{"compound": "Pd3InSn2", "space_group": "P-6m2, no. 187", "system": "4 GPa", "method": "SOGGA11", "calculated electronic band gap [eV]": 0.00}
{"compound": "BaBi2S6", "space_group": "P-31m", "method": "hybrid DFT (HSE06)", "calculated electronic band gap [eV]": 0.84}
{"compound": "Pd6CoAl2", "space_group": "Fmmm", "method": "hybrid DFT (HSE06)", "remark": "not the ground state", "calculated electronic band gap [eV]": 0.00}
{"compound": "Pb2YSbO6", "space_group": "Fm-3m, no. 225", "system": "using the Ba2YSbO6 cell parameters", "method": "hybrid DFT (HSE06)", "calculated electronic band gap [eV]": 3.62}
{"compound": "NbMnSb", "space_group": "P4/nmm", "method": "N12", "calculated electronic band gap [eV]": 0.00}
{"compound": "Sn2Zn3Te2O3", "space_group": "P1, no. 1", "method": "DD-r²SCANH", "calculated electronic band gap [eV]": 1.25}
{"compound": "UCoP2", "space_group": "P4/nmm", "system": "+2% uniaxial strain along [001]", "method": "DFT (LDA)", "calculated electronic band gap [eV]": 0.00}
{"compound": "ordered W0.5Mo0.5S2", "space_group": "Amm2, no. 38", "method": "hybrid DFT (HSE06)", "calculated electronic band gap [eV]": 1.55, "experiment": "W0.5Mo0.5S2 (alloy, P63/mmc): band gap 1.4 eV (photoluminescence at ambient conditions)"}
{"compound": "GeH4", "space_group": "Cmcm", "method": "DFT (LDA)", "calculated electronic band gap [eV]": 0.00}
{"compound": "C6H7FO3", "space_group": "P1, no. 1", "method": "DD-r²SCANH", "calculated electronic band gap [eV]": 9.39}
{"compound": "Bi2Te3", "space_group": "P-3m1, no. 164", "method": "HSE06+D3", "calculated electronic band gap [eV]": 1.10, "experiment": "Bi2Te3 (rhombohedral tetradymite, R-3m): band gap 0.17 eV"}
{"compound": "PdAgBr6", "space_group": "C2/m, no. 12", "method": "r²SCAN+rVV10", "calculated electronic band gap [eV]": 0.00}
{"compound": "C26H10F4S4", "space_group": "P21/c, no. 14", "system": "1.5 GPa", "method": "GAM", "calculated electronic band gap [eV]": 1.93}
{"compound": "LuYO4", "space_group": "Cm, no. 8", "method": "hybrid DFT (HSE06)", "calculated electronic band gap [eV]": 5.90}
{"compound": "Na2FeC5N6H4O3", "space_group": "Pnnm, no. 58", "system": "(001) in-plane biaxial strain of -3%, no out-of-plane cell relaxation", "method": "DSH", "calculated electronic band gap [eV]": 6.01, "experiment": "unstrained Na2FeC5N6H4O3 (Pnnm): optical gap 2.5 eV (single crystal, along c, 100 K, polarized absorption)"}
{"compound": "TiPd6Bi", "space_group": "P4/mmm, no. 123", "method": "DFT (r2SCAN)", "calculated electronic band gap [eV]": 0.00}